{"compound": "orthorhombic FePtNi2", "space_group": "Pmm2", "method": "GGA-PBEsol", "mean atomic volume [Å³ per atom]": 12.0}
{"compound": "orthorhombic ScNbO4", "space_group": "Pmn21", "system": "uniaxial strain ε = -2% along [001]", "method": "PET-OMat-S (machine-learned potential)", "mean atomic volume [Å³ per atom]": 11.9}
{"compound": "tetragonal Ta4C5", "space_group": "I4/m", "system": "+2% isotropic strain within the (001) plane", "method": "GGA-PBE", "theoretical energy band gap [eV]": 0.00}
{"compound": "orthorhombic TaTi2Al6", "space_group": "C222", "method": "EAM (force field)", "mean atomic volume [Å³ per atom]": 17.7}
{"compound": "3C-SiC", "space_group": "F-43m", "system": "uniaxial strain ε = +2% along [001]", "method": "Tersoff (force field)", "remark": "without LO-TO splitting", "highest-frequency Γ mode without LO–TO splitting [1/cm]": 989, "lab value": "unstrained SiC (3C (zinc blende), F-43m): highest zone-centre phonon 797.5 cm⁻¹ (292 K, FTIR reflectance)"}
{"compound": "monoclinic ZrPbGeSiO8", "space_group": "P2", "method": "mBJ", "remark": "doubtful", "hole conductivity effective mass (directional harmonic mean) [m₀]": 1.846}
{"compound": "rhombohedral W2Mo3", "space_group": "R-3m", "system": "at a pressure of 2.5 GPa", "method": "GGA-PBEsol", "mean atomic volume [Å³ per atom]": 15.7}
{"compound": "MoPI", "space_group": "P-6m2", "method": "PBE+D3(BJ)", "cell length a [Å]": 3.361, "c [Å]": 12.20, "calculated density [g/cc]": 7.065, "average nearest-neighbor distance [Å]": 2.611, "shortest bond length from Mo to its first coordination sphere [Å]": 2.430, "maximum distance from Mo to its first-shell neighbors [Å]": 2.792}